DFT results

Compound, Space group, System, experiment, Theory, Remark, Result
InAlPAs, Pmm2, -, -, HSE06 hybrid DFT, -, computed min. direct gap 1.637 eV
Ag2CdGeTe4, I-42m, -, -, HSE06 hybrid DFT, -, atomic volume 32 Å^3/atom
ZnGe4O9, C2, -, -, BLYP+D3(BJ), -, E_f -1.5 eV per atom
NaBiHf2O6, R3, "+3% uniaxial strain along [11-20], other dimensions held", -, DFT (PBEsol), without LO-TO splitting, highest-frequency Γ mode without LO–TO splitting 766 1/cm
WTiSi2, P4mm, -, -, DFT (PBEsol), -, atomic volume 14 Å^3/atom
NiAu2F8, C2/m, -, -, BEEF-vdW, -, largest local magnetic moment (spin contribution) 1.668 Bohr magnetons
SiC, Cmmm, at 9 GPa, "SiC (3C (zinc blende), F-43m) at ambient pressure: highest zone-centre phonon = 797.5 cm⁻¹ (292 K, FTIR reflectance)", DFT-LDA, "doubtful: the k-mesh, or the interpolation on it, may be too coarse; without LO-TO splitting", highest-frequency Γ mode without LO–TO splitting 1471 1/cm
Mg2ZrO4, Imma, -, -, TASK, -, conduction-band effective mass 1.31 m0
TaVCN, P63mc, -, -, MACE-MPA-0 (machine-learned potential), -, E_f -0.8 eV per atom
Co2VSi2, I4/mmm, -, -, HSE06 hybrid DFT, -, atomic volume 12 Å^3/atom
Fe2Co, P-3m1, -, -, EAM (force field), -, lowest ω_opt(Γ) (< 0 if imaginary) 144.8 1/cm
CaMg2Bi2, P-3m1, -, "volume = 29.57 Å³/atom (173 K, diffraction)", PET-OMAD-S (machine-learned potential), -, atomic volume 29 Å^3/atom